DFT results

Al4In2AsPSb4 in P3m1
functional: GGA-PBE
remark: doubtful
Hill shear modulus: 22.11 GPa
modulus of elasticity (Hill average): 57.63 GPa
C11: 76.52 GPa
C12: 40.57 GPa
C13: 26.27 GPa
C33: 100.9 GPa

SnZrNb2S8 in P3m1
functional: GFN1-xTB (tight binding)
remark: doubtful: it relaxed to a cell whose proportions differ from the given one's by over 8%
electronic density of states near the Fermi level (within about 0.4 eV): 0.718 states/eV per atom

zuktamrurite (FeP2)
functional: r²SCAN
remark: doubtful: it includes the strain energy of another functional's geometry
ΔE_f: -0.43 eV atom⁻¹
measured: formation enthalpy = -42 kcal/mol (298 K)

PdCo4Fe5 in P4/mmm
functional: SevenNet-0 (machine-learned potential)
remark: doubtful: it relaxed to a cell whose proportions differ from the given one's by over 8%
volume per atom: 11.9 Å3/atom

TaSc3O7 in C2221, (010) biaxial strain, ε = -0.8%
functional: GGA-PBEsol
electron effective mass m*: 1.59 m₀

GeBi2Sb2Te7 in P-3m1, (0001) biaxial strain, ε = -3.6%
functional: rev-vdW-DF2
a: 4.190 Å
cell length c: 24.72 Å
ρ: 7.188 g/cm³
average nearest-neighbor distance ⟨d_NN⟩: 3.023 Å
shortest center-to-vertex distance in the Bi coordination polyhedron: 3.043 Å
first-shell Bi bond distance (max.): 3.229 Å

HfAl2SrO6 in R32
functional: HSE06@PBE
calculated bandgap energy: 5.49 eV

BN in P-6m2, uniaxial [11-20] strain of -1.5%
functional: rev-vdW-DF2
remark: without LO-TO splitting
ω_max(Γ): 1386 cm⁻¹
measured: unstrained BN (hexagonal, P63/mmc): highest zone-centre phonon = 1370 cm⁻¹ (Lorentz oscillator parameters from literature infrared data)

ordered Bi2Se0.5S2.5, two-dimensional (2D) nanosheet
functional: PBEsol0
remark: doubtful
VBM depth below vacuum: 7.33 eV

Zr2SrBaO6 in Amm2
functional: GGA-PBEsol
a: 8.318 Å
cell parameter along the b axis: 5.884 Å
cell length c: 5.898 Å
ρ: 5.792 g/cm³
average nearest-neighbor distance ⟨d_NN⟩: 2.212 Å
shortest center-to-vertex distance in the O coordination polyhedron: 2.057 Å

Sn8Ag3Au5 in P-3m1
functional: PET-OMat-S (machine-learned potential)
Hill shear modulus: 14.85 GPa
modulus of elasticity (Hill average): 41.36 GPa
C11: 75.29 GPa
C12: 60.91 GPa
C13: 46.93 GPa
C33: 124.1 GPa

4H-SiC, under an applied pressure of 6 GPa
functional: GFN1-xTB (tight binding)
calculated bandgap energy: 2.41 eV
measured: SiC (4H, P63mc) at ambient pressure: band gap = 3.1 eV (298 K)

ordered In0.5Al0.5N in Pmc21, (001) biaxial strain, ε = +2.4%
functional: DFT-LDA
calculated lowest direct bandgap: 1.454 eV
measured: In0.5Al0.5N (alloy, wurtzite, P63mc): optical gap = 2.56 eV (film, sputtered on sapphire, degenerate n-type 10^20-10^21 cm-3, Burstein-Moss shifted)

InGaAlP3 in P3m1
functional: DFT-LDA
C33: 165.5 GPa
C44: 39.27 GPa
polycrystalline Poisson's ratio ν (Hill average): 0.269
H_V (empirical estimate): 6.753 GPa
speed of sound (longitudinal, polycrystalline): 6.006 km s⁻¹
polycrystalline transverse sound velocity: 3.377 km s⁻¹

ZrNF in F-43m
functional: GGA-PBE
⟨ε_∞⟩: 6.725
polarization-averaged long-wavelength refractive index: 2.593
birefringence n_∥ − n_⊥ relative to the optic axis: 0.000

HgPbSe2 in P3m1
functional: PET-OMat-S+D3(BJ) (machine-learned potential)
remark: without LO-TO splitting
ω_max(Γ): 168 cm⁻¹